Simulation summary

MgCd$_{2}$S$_{3}$ (#36), temperature: 300, grain: 20, mass of: Mg, mass: 112.4; Boltzmann equation in r2SCAN, with Mg's mass set to 112.4; direction-averaged κ$_{L}$ (20 nm grains, 300 K, r²SCAN phonon BTE, one element's mass changed): 2.64 W m⁻¹ K⁻¹
HfCoGa (11-20) surface (#189); r2SCAN meta-GGA; surface energy σ: 2.19 J/m²
BaSrV4N8 (P-31m); r2SCAN meta-GGA; r2SCAN Boltzmann-transport lattice thermal conductivity κ$_{l}$ along the best-conducting direction at room temperature: 7.04 W m⁻¹ K⁻¹
MgMnB$_{2}$O$_{5}$ (#2); r2SCAN+U (remark: with a line 89% as strong at 1147 cm⁻¹); wavenumber of the most intense infrared absorption band: 1400 cm⁻¹
orthorhombic strontium zirconate (#62); PBE0; ε$_{∞}$: 4.00; frequency of the lowest-lying optic mode at the zone centre: 94 cm⁻¹; maximum zone-center phonon frequency with LO-TO splitting: 799 cm⁻¹
HfTiB4 (P6/mmm), (10-13) surface; r2SCAN meta-GGA; surface energy σ: 3.49 J/m²
CaBeO$_{2}$ (010) surface (#19); r2SCAN meta-GGA; surface energy σ: 0.07 J/m²
CuTi$_{2}$O$_{2}$(PO$_{4}$)$_{2}$ (#14); r2SCAN+U; maximum zone-center phonon frequency without the nonanalytic correction: 1160 cm⁻¹; relative contribution of the strongest band to the total infrared intensity: 17 %; integrated molar absorption coefficient of the strongest IR line: 3501 km/mol per formula unit; volume-normalised total infrared band strength: 114.41 km/mol per Å³
ScOsB2 (Pnma); r2SCAN with the coupling to phonons; r2SCAN Sommerfeld coefficient: 4.82 mJ/(mol K²)
BaMg$_{2}$Si$_{2}$O$_{7}$ (#15), temperature: 300; Boltzmann equation in PET-MAD, on a structure that the potential relaxed and DFT didn't; average phonon thermal conductivity at room temperature from Boltzmann transport with an ML potential: 1.92 W m⁻¹ K⁻¹; largest eigenvalue of the κ$_{l}$ tensor at room temperature (MLIP + BTE): 2.17 W m⁻¹ K⁻¹; MLIP-BTE phonon thermal conductivity at room temperature, minimised over all directions: 1.51 W m⁻¹ K⁻¹; ratio of largest to smallest principal lattice thermal conductivity at room temperature from the phonon Boltzmann equation with a machine-learnt potential: 1.44; isotopically pure mean κ$_{L}$ at room temperature (MLIP, BTE): 1.92 W m⁻¹ K⁻¹; mode-averaged relative phonon linewidth ⟨Γ/ω⟩ (MLFF + BTE, 300 K): 3.03 %
Zr$_{8}$ON$_{2}$ (#12); r2SCAN meta-GGA; magnetic moment per atom: 0.00 μ_B/atom
LaTaN3 (C2/m); r2SCAN meta-GGA; compression modulus: 136 GPa
Fe$_{38}$O$_{39}$ (#2); r2SCAN+U; calculated VBM–CBM gap: 1.15 eV
Pd$_{2}$Ag (#71); r2SCAN meta-GGA; magnetic moment per atom: 0.00 μ_B/atom
Sc$_{3}$VO$_{6}$ (#148); HSE06, on the structure from r2SCAN+U, of the electrons alone, at long wavelengths; optical anisotropy Δn: 0.021; n: 2.036
Ca$_{3}$MgSe$_{4}$ (#221); r2SCAN+rVV10; compression modulus: 56 GPa
sodium orthogermanate (#2); r2SCAN meta-GGA; r2SCAN Boltzmann-transport lattice thermal conductivity κ$_{l}$ along the best-conducting direction at room temperature: 3.73 W m⁻¹ K⁻¹
Hg$_{2}$ReO$_{5}$ (110) surface (#2); r2SCAN+rVV10; surface energy σ: 0.39 J/m²
Cu$_{2}$HgSiSe$_{3}$S (#8); r2SCAN, of the electrons alone, at long wavelengths; optical anisotropy Δn: 0.228; n: 3.234
Gd$_{3}$ScO$_{6}$ (#148); r2SCAN meta-GGA; site magnetic moment (max.): 6.84 μ_B; magnetic polarization J: 0.00 T; min(E$_{non}$-FM) − E$_{FM}$: -4 meV per magnetic atom
Li$_{3}$Pd$_{4}$ (#148); r2SCAN+rVV10; formation energy per atom: -0.31 eV/atom
barium bismuth niobate (#139); a calculation of effective masses (r2SCAN on HSE06's structure, without spin-orbit coupling); electron effective mass for density of states calculations: 1.14 m_e; hole density-of-states effective mass: 4.69 m_e; avg. m$_{h}$*: 2.61 m_e; minimum energy separation to the next conduction band for states near the CBM: 0.04 eV; lightest principal electron mass: 0.31 m_e; splitting between the spin-up and spin-down conduction band minima: 0.00 eV
palmierite-type Ba$_{3}$Nb$_{2}$O$_{8}$, compare: mixture; PBEsol against the same mixture relaxed again; energy above the competing phase assemblage at the GGA-PBEsol level: 41 meV atom⁻¹
C16 Zr$_{2}$Ni (#140); r2SCAN meta-GGA; elastic shear modulus: 18 GPa; modulus of elasticity: 52 GPa; vs lab value: Zr2Ni (I4/mcm): Young's modulus = 76.82 GPa (polycrystal, film, nanoindentation)
Cu$_{2}$InAlTe$_{4}$ (#121); r2SCAN+rVV10; magnetic moment per atom: 0.00 μ_B/atom
ordered HgTe$_{0.75}$S$_{0.25}$ (#121); r2SCAN meta-GGA; magnetic moment per atom: 0.00 μ_B/atom
CaSc$_{2}$Se$_{4}$ (#227); r2SCAN meta-GGA; magnetic moment per atom: 0.00 μ_B/atom
Hf$_{3}$Rh (#63); r2SCAN meta-GGA; magnetic moment per atom: 0.00 μ_B/atom
Mn2Fe3Al3 (Immm); GGA-PBEsol; average current spin polarisation with electron–phonon scattering alone: 61 %; largest phonon-limited transport spin polarisation along any direction: 72 %; abs(mean current spin polarization), e–ph scattering only: 61 %; ρ$_{ph}$(300 K) along the most conductive axis: 18.18 μΩ·cm
GaS (R-3m); r2SCAN+D4; exfoliation energy per unit area: 15.5 meV/Å²
Gd$_{6}$TeO$_{12}$ (#148); HSE06 hybrid DFT; calculated VBM–CBM gap: 4.47 eV
CaLaCrVO$_{6}$ (#7); r2SCAN+U; compression modulus: 190 GPa